In the lab, Cu2BaGeS4 (P3121) shows a band gap of 2.49 eV (UV-vis diffuse reflectance).
Task: estimate the PBEsol result for trigonal Cu2BaGeS4 [P3121, no. 152].
Answer: theoretical minimum direct energy gap 1.06 eV

As measured, Ir2Gd (Fd-3m) has a saturation moment per atom of 2.28 μB (cubic Laves).
Q: What does vdW-DF-cx give for cubic Ir2Gd [Fd-3m, no. 227]?
A: The net magnetic moment μ is 2.34 μB/atom.

As measured, Sn5Cu6 (C2/c) has a = 11.022, b = 7.282, c = 9.827 Å (on the paper's own axes).
Q: What does r2SCAN give for η′-Sn5Cu6?
A: The cell length a is 10.980 Å, the unit-cell edge length b is 7.285 Å and the c-axis length is 9.826 Å.

Task: estimate the revPBE+D3 result for monoclinic SrHI3O9 [P21/c, no. 14].
Answer: cell length a 7.150 Å, unit-cell edge length b 16.025 Å, c-axis length 7.385 Å and lattice angle β 93.60 °

In experiments on TiB2 (P6/mmm), the formation enthalpy is -1.119 eV/atom (298 K).
Task: estimate the revTPSS result for hexagonal titanium diboride.
Answer: formation enthalpy -1.15 eV atom⁻¹

When Li2CO3 (C2/c) is measured, the optical gap is 7.5 eV (roughly, between 7.1 and 7.6 eV by the onset's assumed shape, at 295 K, by reflection electron energy loss spectroscopy).
Task: estimate the vdW-DF2 result for monoclinic lithium carbonate.
Answer: theoretical energy gap 5.02 eV

As measured, SiSe2 (Ibam) has a formation enthalpy of -180 kJ/mol (298 K, thermochemical tables).
Q: What does AM05 give for orthorhombic silicon diselenide (remark: it relaxed far from the starting structure)?
A: The formation enthalpy is -0.48 eV atom⁻¹.

When InBiBa2S5 (Cmc21) is measured, the band gap is 1.55 eV.
Task: estimate the QSGW with the vertex result for orthorhombic InBiBa2S5 [Cmc21, no. 36] (lattice parameters and atomic positions from r2SCAN+rVV10).
Answer: theoretical energy gap 2.77 eV